Simulation summary

Crystal & Symmetry & Case & Theory & Remark & Result & measured \\
\hline
Ta$_{3}$VO$_{10}$ & Pm & under biaxial strain of +3% in the (001) plane & r²SCAN & - & calculated lowest direct band-gap energy E$_{dir}$ 1.851 eV & - \\
V$_{2}$NbMo$_{2}$C$_{5}$ & I4/mmm & - & GGA-PBE & - & volumetric mass density 7.351 g/cm3; mean nearest-neighbor separation 2.086 angstrom; length of lattice vector a 3.063 angstrom; c-axis lattice parameter 21.52 angstrom; avg. NN distance at the V site (6 neighbors) 2.133 angstrom & - \\
LiLaMo$_{2}$O$_{8}$ & I-4 & pressure: 4 GPa & HSE06@PBE & - & calculated E$_{g}$ 5.3 eV & - \\
L10 iron platinum & P4/mmm & under biaxial strain of -1.6% in the (001) plane & r²SCAN & - & V/N 14 Å3/atom & unstrained FePt (P4/mmm): volume 13.80 Å³/atom (diffraction) \\
Ge$_{7}$Si & P3m1 & under biaxial strain of +2% in the (0001) plane & Tersoff (force field) & without LO-TO splitting & maximum zone-center phonon frequency (no LO-TO splitting) 415 cm⁻¹ & - \\
In3GaTe3Se & Immm & +0.8% uniaxial strain along [100] & PET-OMAD-S (machine-learned potential) & - & E$_{strain}$ 0.327 meV atom⁻¹; uniaxial stress (tension positive) 0.476 GPa & - \\
MgRuO$_{3}$ & C2/c & - & r2SCAN+rVV10 & doubtful: it includes the strain energy of another functional's geometry & E$_{form}$ -1.8 eV/atom & - \\
PtPb$_{4}$ & Ccce & - & MACE-MPA-0 (machine-learned potential) & without LO-TO splitting & maximum zone-center phonon frequency (no LO-TO splitting) 96 cm⁻¹ & - \\
Cr$_{3}$Nb$_{3}$Si$_{2}$ & R32 & - & r²SCAN & - & DOS within ~0.2 eV of E$_{F}$ 0.478 states/eV per atom & - \\
palladium diselenide (PdSe$_{2}$) & Pbca & - & MACE-MPA-0 (machine-learned potential) & doubtful: it includes the strain energy of another functional's geometry & E$_{form}$ -0.3 eV/atom & - \\
MgZn3O4 & P3m1 & +3% biaxial strain in the (0001) plane & PBE+D3(BJ) & - & calculated lowest direct band-gap energy E$_{dir}$ 1.130 eV & MgZn3O4 (alloy, P63mc): band gap 3.83 eV (film, optical absorption) \\
Ge$_{2}$Ga$_{2}$Te$_{5}$ & P-3m1 & - & r2SCAN+rVV10 & doubtful: it includes the strain energy of another functional's geometry & E$_{form}$ -0.1 eV/atom & - \\
Mn$_{3}$Ni$_{3}$AsP$_{2}$ & P-62m & - & PET-OMat-S (machine-learned potential) & not the ground state & second-order elastic constant C$_{44}$ 64.53 GPa & - \\
InGa$_{2}$AlO$_{6}$ & R3 & - & GGA-PBEsol & - & electron effective mass m* 0.24 mₑ & - \\
B1 lanthanum monosulfide & - & - & r2SCAN+rVV10 & - & V/N 25 Å3/atom & volume 25.08 Å³/atom (diffraction) \\
gamma-silicon nitride & Fd-3m & pressure: 4.5 GPa & HSE06@PBE & - & calculated E$_{g}$ 4.8 eV & Si3N4 (cubic spinel, Fd-3m) at ambient pressure: band gap 4.8 eV (powder, soft X-ray absorption and emission spectroscopy) \\
Ba$_{2}$HfVO$_{6}$ & P4/mmm & - & PET-OMat-S (machine-learned potential) & without LO-TO splitting & maximum zone-center phonon frequency (no LO-TO splitting) 710 cm⁻¹ & - \\
TiRuO$_{4}$ & P-42$_{1}$m & - & AM05 & - & DOS within ~0.4 eV of E$_{F}$ 0.528 states/eV per atom & - \\
Ni$_{3}$Ag$_{3}$Sn$_{2}$ & Pmm2 & under uniaxial strain of -0.8% in the [001] direction & GGA-PBE & - & V/N 16 Å3/atom & - \\
Hf$_{5}$C$_{5}$O$_{2}$ & C2/m & - & LDA & doubtful: it includes the strain energy of another functional's geometry & E$_{form}$ -1.4 eV/atom & - \\
CdSnSeTe & Pmm2 & - & LDA & - & E$_{form}$ -0.3 eV/atom & - \\
Ga$_{4}$SeS$_{3}$ & Pm & - & rev-vdW-DF2 & - & calculated lowest direct band-gap energy E$_{dir}$ 1.922 eV & - \\
Ti$_{2}$CN & Pmmn & uniaxially strained by +1.6% along [100], zero transverse strain & GGA-PBEsol & - & DOS within ~0.2 eV of E$_{F}$ 0.288 states/eV per atom; E$_{strain}$ 4.004 meV atom⁻¹; uniaxial stress (tension positive) 8.468 GPa & - \\
Ti$_{18}$Fe$_{5}$Sn$_{4}$ & Pm & - & GGA-PBE & - & V/N 17 Å3/atom & - \\